Computed values

| Formula | Symmetry | Method | Result | measured |
|---|---|---|---|---|
| tetragonal K2TeBr6 | - | HSE06 | calculated minimum direct band gap 2.97 eV; calculated E_g (with SOC) 2.53 eV; calculated smallest same-k valence-to-conduction gap with SOC 2.68 eV | K2TeBr6 (P21/c): optical gap = 2.17 eV (optical) |
| C2H12F6N6Zr | P-1, triclinic | HSE06 | calculated minimum direct band gap 6.59 eV; calculated E_g (with SOC) 6.57 eV | - |
| CrFr4Te4 | I-42m, tetragonal | HSE06 | calculated minimum direct band gap 1.25 eV; calculated E_g (with SOC) 1.09 eV | - |
| Li2NaAsBr6 | R3, rhombohedral | HSE06 | calculated minimum direct band gap 3.91 eV; calculated E_g (with SOC) 3.74 eV; calculated smallest same-k valence-to-conduction gap with SOC 3.74 eV | - |
| CoSrLi2O4 | I-42m, tetragonal | HSE06 | calculated minimum direct band gap 2.90 eV | - |
| Na2SrAg2As2 | R-3m | HSE06 | calculated minimum direct band gap 0.08 eV; calculated E_g (with SOC) 0.00 eV | - |
| ScLi5Cl8 | Cmmm, orthorhombic | HSE06 | calculated minimum direct band gap 5.62 eV; calculated E_g (with SOC) 5.51 eV | - |
| Fr2KAmF6 | Fm-3m | HSE06 | calculated minimum direct band gap 3.72 eV | - |
| TaRbSiS5 | P-1, triclinic | HSE06 | calculated minimum direct band gap 1.57 eV; calculated E_g (with SOC) 1.55 eV; calculated smallest same-k valence-to-conduction gap with SOC 1.55 eV | - |
| ZnO | R3m | r2SCAN | calculated minimum direct band gap 1.18 eV | ZnO (hexagonal, P63mc): band gap = 3.35 eV |
| Ag2CrO4 | Pnma | r2SCAN | calculated minimum direct band gap 1.58 eV | - |
| C20H20S2 | P-1, triclinic | r²SCAN+rVV10 | calculated minimum direct band gap 2.81 eV | - |
| AgMnO3 | P4/mbm | HSE06 | calculated minimum direct band gap 0.52 eV | - |
| C22H24O8 | P-1, triclinic | HSE06 | calculated minimum direct band gap 4.17 eV; calculated E_g (with SOC) 4.09 eV | - |
| UMgLi2S4 | P2/m, monoclinic | HSE06 | calculated minimum direct band gap 2.21 eV | - |
| HgN2F2 | C2/m, monoclinic | HSE06 | calculated minimum direct band gap 3.88 eV; calculated E_g (with SOC) 3.63 eV; calculated smallest same-k valence-to-conduction gap with SOC 3.63 eV | - |